First-principles data

rock-salt NaF (Fm$\bar{3}$m, no. 225)
functional: r2SCAN+D3
remark: without LO-TO splitting
highest zone-center phonon frequency: 275 cm⁻¹
measured: highest zone-centre phonon = 250.5 cm⁻¹

O'3-NaNiO$_2$ (C2/m, no. 12)
functional: r2SCANh
spin moment of Ni: 0.90 μB
measured: ordered moment = 1 μB (monoclinic Jahn-Teller distorted layered structure, powder, for Ni, neutron diffraction)

pyrochlore Y$_2$Ti$_2$O$_7$ (Fd$\bar{3}$m, no. 227)
functional: HSEsol
isotropic shear modulus: 118 GPa
isotropic Young's modulus: 300 GPa
isotropic Poisson's ratio: 0.270
elastic constant C11: 386 GPa
elastic constant C12: 134 GPa
elastic constant C13: 134 GPa
measured: C11 = 329.5 GPa (single crystal, resonant ultrasound spectroscopy)

tetragonal Na$_3$PS$_4$ (P$\bar{4}$2$_1$c, no. 114)
functional: rev-vdW-DF2
theoretical band gap: 2.12 eV
measured: band gap = 4.05 eV (powder, UV-vis diffuse reflectance)

zircon-type LuPO$_4$ (I4$_1$/amd, no. 141)
functional: revPBE
formation energy: -2.79 eV per atom
measured: formation enthalpy = -1956 kJ/mol (powder, 298.15 K, oxide-melt solution calorimetry)

alpha-WCl$_6$
functional: revTPSS
remark: it relaxed far from the starting structure
formation energy: -0.85 eV per atom
measured: formation enthalpy = -602.5 kJ/mol (298 K)

CsSbSe$_2$ (P2$_1$/c, no. 14), r2SCAN+rVV10 optimized structure
functional: DD-RSH-CAM with spin-orbit coupling
theoretical least direct gap: 2.58 eV

BaZnF4 (Cmc21)
functional: rev-vdW-DF2
bulk modulus: 58 GPa

rock-salt AgBr (Fm$\bar{3}$m, no. 225)
functional: r²SCAN
electronic permittivity: 5.21
measured: electronic permittivity = 4.6

cubic Laves phase LaPt$_2$
functional: PBEsol
net magnetic moment: 0.00 μB per atom

monoclinic double perovskite Sr$_2$YNbO$_6$
functional: HSE06+D3
theoretical band gap: 5.00 eV
measured: band gap = 3.9 eV (powder, diffuse reflectance)

La3Si2 (P4/mbm)
functional: r2SCAN+rVV10
net magnetic moment: 0.15 μB per atom

full-Heusler Co$_2$FeGa
functional: B3LYP
volume: 11.9 Å³ per atom
measured: volume = 11.80 Å³/atom (diffraction)

rock-salt SmTe (Fm$\bar{3}$m, no. 225), 4f states included as valence states, at the r2SCAN+U-optimized geometry
functional: PBE0
theoretical band gap: 1.51 eV
measured: band gap = 0.63 eV

BaTiSi$_3$O$_9$ (P$\bar{6}$c2, no. 188)
functional: vdW-DF2
volume: 14.1 Å³ per atom
measured: volume = 13.31 Å³/atom (diffraction)

fluorite-type AuGa$_2$
functional: SCAN
elastic constant C33: 123 GPa
elastic constant C44: 30.5 GPa
elastic constant C66: 30.5 GPa